Compound, Symmetry, lab value, Functional, Result
argyrodite-type Ag₇AsS₆, -, "formation enthalpy -201.9 kJ/mol (powder, 298 K, EMF with solid electrolyte)", BEEF-vdW, heat of formation -0.09 eV/atom
cubic BaF₂, Fm-3m, "zone-centre TO phonon 184 cm⁻¹ (fluorite, 298 K)", HSE06, frequency of the q = 0 transverse optical mode 172 cm^-1
PbRh, P6/mmm, formation enthalpy -33 kJ/mol (high-temperature direct synthesis calorimetry), PBE0, heat of formation -0.33 eV/atom
β-K3AlF6, I4/m, -, HSE06, lattice parameter a 13.409 Å; c lattice constant 8.644 Å
hexagonal ReB₂, -, "bulk modulus 360 GPa (hexagonal ReB2, synchrotron powder XRD in diamond anvil cell)", PBE+D3, B0 355 GPa
beta-PdH, -, -, MS2, elastic stiffness c33 234 GPa; elastic stiffness c44 64.8 GPa; elastic stiffness c66 64.8 GPa
TaCl5, C2/m, "formation enthalpy -859 kJ/mol (monoclinic, 298 K)", "MACE-MPA-0 (a learned potential that was trained on PBE), at its own relaxed structure and not DFT's", heat of formation -1.35 eV/atom
half-Heusler PdErSb, -, -, BLYP, elastic stiffness c33 119 GPa; elastic stiffness c44 41.7 GPa; elastic stiffness c66 41.7 GPa
alpha-FeP₄, -, FeP4 (C2221): volume 14.13 Å³/atom (diffraction), BEEF-vdW, cell volume per atom 14.6 Å³ per atom
full-Heusler GaFeCo₂, -, "formation enthalpy -103 kJ/mol (give or take 0.027, at 298 K, by direct synthesis calorimetry)", PBE, heat of formation -0.22 eV/atom
Cu3CdTi4O12, Im-3, -, B3LYP, computed direct band gap 3.34 eV
zinc-blende InSb, F-43m, bulk modulus 47 GPa (zincblende), vdW-DF2, B0 28 GPa